First-principles data

| Crystal | Symmetry | Theory | Bulk modulus [GPa] | measured |
|---|---|---|---|---|
| bismuth copper oxyselenide (BiCuOSe) | #129 | LAK | 71 | bulk modulus = 83 GPa (powder, synchrotron XRD in diamond anvil cell) |
| NaCl-type strontium oxide | - | HSE06+D3 | 102 | bulk modulus = 89.28 GPa (298 K, isothermal) |